{"formula": "RhSBr", "sg": "P3m1", "xc": "r2SCAN+rVV10", "bulk modulus [GPa]": 41}
{"formula": "2H-NbSe₂", "sg": "P6₃/mmc", "case": "+2% strain applied along the [11-20] axis", "expt.": "unstrained NbSe2 (P63/mmc): band gap = 0 eV (a metal, no gap)", "xc": "DFT (LDA)", "calculated band gap [eV]": 0.00}
{"formula": "MgTiO₃", "sg": "Cmcm", "case": "using the MgSiO₃ cell parameters", "expt.": "unstrained MgTiO3 (R-3): Debye temperature = 687 K (from elastic constants, from the density and sound velocities measured by Liebermann); unstrained MgTiO3 (ilmenite structure, R-3): transverse speed of sound = 4.49 km/s (polycrystal)", "xc": "DFT (PBEsol)", "transverse speed of sound in a polycrystal [km/s]": 5.184, "elastic Debye temperature [K]": 859.5}
{"formula": "D022 VAl₃", "xc": "DFT (r2SCAN)", "density of states within about 0.2 eV of the Fermi level [states/eV per atom]": 0.217, "mean Fermi velocity [10⁵ m/s]": 2.116}
{"formula": "Ir₂Al₃", "sg": "I4/mmm", "case": "using the Co₂Al₃ cell parameters", "xc": "DFT (r2SCAN)", "density of states within about 0.2 eV of the Fermi level [states/eV per atom]": 0.519}
{"formula": "CoPd₅", "sg": "P-6m2", "case": "biaxially strained by +1.6% in the (0001) plane, cell otherwise fixed", "xc": "MVS", "net magnetic moment [μB/atom]": 0.65}
{"formula": "BaBe2ZnB2O6F2", "sg": "P-3", "case": "at 4 GPa", "xc": "DFT (PBEsol)", "mean electron effective mass [m_e]": 0.63}
{"formula": "NaSrPbNbO₆", "sg": "F-43m", "xc": "DFT (r2SCAN)", "remark": "doubtful", "hole mass (harmonic mean over directions) [m_e]": 1.483}
{"formula": "W₅Mo₄Fe", "sg": "P4/mmm", "xc": "SevenNet-l3i5 (machine-learned potential)", "volume [Å³/atom]": 15.5}
{"formula": "InGaZnO₄", "sg": "R3m", "case": "-3% (11-20) biaxial strain", "expt.": "unstrained InGaZnO4 (amorphous): electron mass = 0.34 m_e", "xc": "DFT (PBEsol)", "mean electron effective mass [m_e]": 0.20}
{"formula": "In₂ZrBr₂I₄", "sg": "C2/m", "xc": "hybrid DFT (HSE06)", "mean electron effective mass [m_e]": 1.14}
{"formula": "In₄Al₃Sb₄As₃", "sg": "Imm2", "xc": "DFT (r2SCAN)", "calculated band gap [eV]": 0.57}
{"formula": "B20-type MnGe", "case": "FM configuration", "expt.": "MnGe (B20, P213): ordered moment = 1.81 μB (for Mn, neutron powder diffraction)", "xc": "rMGGAC", "density of states within about 0.2 eV of the Fermi level [states/eV per atom]": 0.429, "spin polarisation near the Fermi level [%]": -8.04, "largest spin moment on one atom [μB]": 2.777}
{"formula": "BeO", "sg": "P4₂/mnm", "case": "+3% (100) biaxial strain", "xc": "mBEEF", "mean electron effective mass [m_e]": 0.57}
{"formula": "C2N4O4S3", "sg": "C2/c", "xc": "DSH", "calculated smallest direct gap [eV]": 4.262}
{"formula": "Zn₂TiSe₄", "sg": "I-42m", "xc": "DFT (LDA)", "remark": "doubtful: it includes the strain energy of another functional's geometry", "formation energy [eV/atom]": -0.68}
{"formula": "MoRu2RhAl2", "sg": "P4mm", "xc": "DFT (r2SCAN)", "density [g/cm³]": 9.197, "mean distance to the nearest neighbour [Å]": 2.582, "lattice constant a [Å]": 2.939, "lattice constant c [Å]": 9.512, "mean distance from the Mo site to its 14 nearest neighbours [Å]": 2.853}
{"formula": "W₃Au", "sg": "Pm-3n", "xc": "rev-vdW-DF2", "remark": "doubtful", "density of states within about 0.2 eV of the Fermi level [states/eV per atom]": 0.641}
{"formula": "YGe3", "sg": "I4/mmm", "xc": "AM05", "remark": "doubtful: it includes the strain energy of another functional's geometry", "formation energy [eV/atom]": -0.46}
{"formula": "ordered Na₀.₈Li₀.₂I", "sg": "R-3m", "case": "-2% (11-20) biaxial strain", "xc": "DFT (PBEsol)", "volume [Å³/atom]": 30.7}
{"formula": "Cs₃Ag₃As₂", "sg": "R-3m", "xc": "DD-r2SCANH", "calculated smallest direct gap [eV]": 2.416}
{"formula": "MnNi₅In₄", "sg": "P4/mmm", "xc": "DFT (r2SCAN)", "calculated band gap [eV]": 0.00}
{"formula": "Cu4Zn5", "sg": "I4/mmm", "case": "+1% biaxial strain in the (001) plane", "xc": "DFT (PBEsol)", "density of states within about 0.2 eV of the Fermi level [states/eV per atom]": 0.216, "mean in-plane stress, positive in tension [GPa]": 0.692}
{"formula": "CsMgIrCl₆", "sg": "P312", "xc": "SCAN+rVV10", "remark": "doubtful", "hole mass (harmonic mean over directions) [m_e]": 3.383}